Calculated properties

crystal, symmetry, measured, method, calculated E_g [eV]
Na2MgMnO4, P2/m, -, r²SCAN+U, 1.71
P4O7Se, P-1, -, G0W0 with spin-orbit coupling, 6.22
Na4Li5B3O9, C2/c, -, HSE06, 5.80
laitakarite (Bi4Se3), -, -, r²SCAN+rVV10, 0.00
TiAlFeO5, Cmc21, -, r2SCAN, 1.79
iron disilicide (FeSi2), Cmce, "band gap = 0.87 eV (direct, optical absorption)", HSEsol, 1.64
Sr2ZnTeO6, I4/m, "Sr2ZnTeO6 (C2/m): band gap = 4.14 eV (powder, 298 K, diffuse reflectance)", r2SCAN, 2.41
Zn4MnSe4S, Imm2, -, HSE06, 2.69
Cs3AuGe4, Pmmn, -, r2SCAN, 1.11
SrRb2Cl4, Pbam, -, r2SCAN, 5.65
langasite-type CTGS, -, -, HSE06, 5.88
V3TiO9, C2/m, -, r²SCAN+U, 0.00
NiBi2O6, P42/mnm, -, r²SCANh, 0.47
CdBeGe2P4, I-4, -, HSE06, 1.72
ZrP2Se6, R3, -, HSE06, 2.26
CdIn2F4, I4/mmm, -, HSE06, 1.79
Rb3AsS4, I-43m, -, HSE06, 3.40
Cd4Te2SeS, I-4, -, HSE06, 1.50
Mg2SeS, R3m, -, HSE06, 3.73
Sr3TlN, P63/mmc, -, HSE06, 0.00
SrNaAsO4, P61, -, HSE06, 5.55
pyrochlore In2Mn2O7, -, -, HSE06, 2.64
In2Te2Se, Cc, -, DD-RSH-CAM with spin-orbit coupling, 1.76
Cs2Na4Co2O5, P42/mnm, -, HSE06, 3.54
PdAg2O2, Immm, -, HSEsol, 1.02
HgCd2Te3, Cc, -, GW (G0W0 from r²SCAN), 1.01
SnSc4S2, Cmcm, -, r2SCAN, 0.00
Ni4TiGeO8, R3m, -, HSE06, 2.98
Mg3KRb2H9, P63/mmc, -, HSE06, 3.72
Nb4Sr5O15, P-3c1, "band gap = 4.04 eV (powder, diffuse reflectance onset)", HSE06, 4.39
CALYO (CaYAlO4), I4mm, -, HSE06, 5.14
ZnGeAsP, I212121, -, HSE06, 1.68